Task: estimate the TASK result for strontium disulfide (Immm).
Answer: theoretical minimum direct band gap 2.401 eV

Task: estimate the DFT-PBEsol result for NbTi2C2N (Amm2).
Answer: density of electronic states g(E) within roughly 0.2 eV on either side of the Fermi level 0.891 states/eV per atom, Voigt–Reuss–Hill shear modulus 88.70 GPa, Young's modulus (Voigt–Reuss–Hill average) 238.6 GPa, Poisson's ratio ν_H in the Hill approximation 0.345, aggregate compressional wave velocity V_P 7.929 km/s and polycrystalline transverse sound velocity 3.857 km/s

Q: What does EAM (force field) give for Pt5Au (P4/mmm) (-2.4% biaxial strain in the (001) plane)?
A: The frequency of the lowest Γ-point optical mode (negative values denote imaginary frequencies) is 45.89 cm^-1.

Task: estimate the PET-OMat-S (machine-learned potential) result for Al6BAs7 (R3m).
Answer: frequency of the lowest Γ-point optical mode (negative values denote imaginary frequencies) 40.29 cm^-1, directionally averaged lattice thermal conductivity κ_L at room temperature 19.15 W m-1 K-1, in-plane (⊥ c) lattice thermal conductivity at room temperature 19.71 W m-1 K-1, c-axis component of the lattice thermal conductivity tensor at room temperature 18.02 W m-1 K-1 and isotropic average of the lattice thermal conductivity tensor at room temperature in the absence of isotopic disorder 19.16 W m-1 K-1

Task: estimate the DSH result for InAl2P3 (I-4m2).
Answer: theoretical minimum direct band gap 2.674 eV

Q: What does mBEEF give for HfNiCuAl (F-43m)?
A: The formation energy is -0.57 eV atom⁻¹.

Task: estimate the WC result for TiTaNbIr (F-43m) (-1% biaxial strain parallel to (001)).
Answer: V/N 15.8 A^3/atom

Task: estimate the DFT-PBEsol result for ZrP2O6F2 (P-3m1) (remark: doubtful: it includes the strain energy of another functional's geometry).
Answer: formation energy -2.81 eV atom⁻¹

Q: What does PET-OMat-S (machine-learned potential) give for BaZnGa (Imm2)?
A: The Voigt–Reuss–Hill shear modulus is 9.78 GPa, the Young's modulus (Voigt–Reuss–Hill average) is 25.75 GPa, the Poisson's ratio ν_H in the Hill approximation is 0.317, the aggregate compressional wave velocity V_P is 2.555 km/s, the polycrystalline transverse sound velocity is 1.324 km/s and the Debye temperature (elastic) is 147.0 K.

Task: estimate the DFT-PBEsol result for Na3LiCl2I2 (C2).
Answer: electron effective mass m* 0.39 m_0

Q: What does DFT-PBEsol give for AlRuGa (Cmcm)?
A: The V/N is 13.7 A^3/atom.

Q: What does RPA@PBEsol give for PtNi2Ga (I-4m2) (remark: doubtful: it includes the strain energy of another functional's geometry)?
A: The formation energy is -0.41 eV atom⁻¹.

Task: estimate the SevenNet-l3i5+D3(BJ) (machine-learned potential) result for TiP2O6F2 (P-3).
Answer: single-crystal elastic constant C44 18.42 GPa and Poisson's ratio ν_H in the Hill approximation 0.143

Q: What does hybrid DFT (HSE06) give for SnB2O3Br2 (P31m) (remark: doubtful)?
A: The reciprocal of the direction-averaged inverse hole effective mass is 0.633 m_0.

Task: estimate the HISS result for Ti3Zn2Ga (P4/mmm) (+1.5% biaxial strain parallel to (001)).
Answer: theoretical energy gap 0.00 eV

Task: estimate the DFT (LDA) result for Li2PbSnCl6 (R3).
Answer: theoretical minimum direct band gap 3.430 eV

Q: What does DFT-PBEsol give for CuAlSnSe4 (I-4)?
A: The frequency of the lowest Γ-point optical mode (negative values denote imaginary frequencies) is 64.45 cm^-1.

Task: estimate the DFT-PBEsol result for GeC (R-3m) (+3% biaxial strain in the (10-10) plane).
Answer: V/N 12.9 A^3/atom

Q: What does TASK give for InGaP2 (R3m)?
A: The theoretical energy gap is 1.71 eV.
In the lab, InGaP2 (alloy, F-43m) shows a band gap of 1.9 eV (295 K).

Task: estimate the rVV10 result for Zr2TiSSe5 (Cm) (at 2 GPa).
Answer: density of electronic states g(E) within roughly 0.2 eV on either side of the Fermi level 0.165 states/eV per atom

Q: What does rVV10 give for CuZnSb (Cmcm) (in the unit cell of CuZnBi)?
A: The theoretical energy gap is 0.00 eV.

Task: estimate the hybrid DFT (HSE06) result for In3Al3Sb2As4 (P3m1) (-1% biaxial strain parallel to (11-20)).
Answer: frequency of the lowest Γ-point optical mode (negative values denote imaginary frequencies) 30.98 cm^-1

Task: estimate the SOGGA11 result for Gd3Sc3TeO12 (R3) (remark: doubtful: it relaxed to a cell whose proportions differ from the given one's by over 8%).
Answer: maximum local spin moment 6.780 Bohr magnetons and ΔH_mix relative to Gd6TeO12 (R-3) and Sc6TeO12 (R-3) 17.80 meV atom⁻¹

Task: estimate the r2SCAN+rVV10 result for Tl3TeCl (C2/m).
Answer: V/N 34.3 A^3/atom

Q: What does DFT-PBEsol give for CsIn4Br5 (I4/m)?
A: The formation energy is -0.91 eV atom⁻¹.

Task: estimate the DFT (r2SCAN) result for TiNiCuZn (F-43m).
Answer: density of electronic states g(E) within roughly 0.2 eV on either side of the Fermi level 0.759 states/eV per atom, average band velocity magnitude at E_F 3.123 10⁵ m/s, direction-averaged Drude plasma frequency 4.102 eV and direction-averaged ρλ 10.07 10⁻¹⁶ Ω m²

Task: estimate the DFT (LDA) result for Fe5Pt (Cmmm).
Answer: density of electronic states g(E) within roughly 0.2 eV on either side of the Fermi level 0.955 states/eV per atom, spin polarization around the Fermi energy -12.54 % and maximum local spin moment 2.548 Bohr magnetons

Q: What does DFT (r2SCAN) give for LaCoPoO6 (P312) (+1.5% biaxial strain parallel to (0001)) (remark: without LO-TO splitting)?
A: The highest optical phonon frequency at Γ is 649 cm^-1.

Q: What does optB88-vdW give for Cu3Y3SeS5 (P31m)?
A: The theoretical energy gap is 0.65 eV.

Task: estimate the DFT (r2SCAN) result for Au2Al2SSe3 (C2).
Answer: frequency of the lowest Γ-point optical mode (negative values denote imaginary frequencies) 41.69 cm^-1, average high-frequency dielectric constant 6.713 and mean long-wavelength refractive index 2.591

Q: What does r2SCAN0 give for In2GaAlSb4 (P-4m2)?
A: The theoretical energy gap is 1.62 eV.

Q: What does PET-MAD-S 1.6 (machine-learned potential) give for Cu2SnO2 (C2/c)?
A: The Voigt–Reuss–Hill shear modulus is 27.39 GPa, the Young's modulus (Voigt–Reuss–Hill average) is 73.17 GPa, the Poisson's ratio ν_H in the Hill approximation is 0.336, the aggregate compressional wave velocity V_P is 4.048 km/s, the polycrystalline transverse sound velocity is 2.014 km/s and the Debye temperature (elastic) is 281.5 K.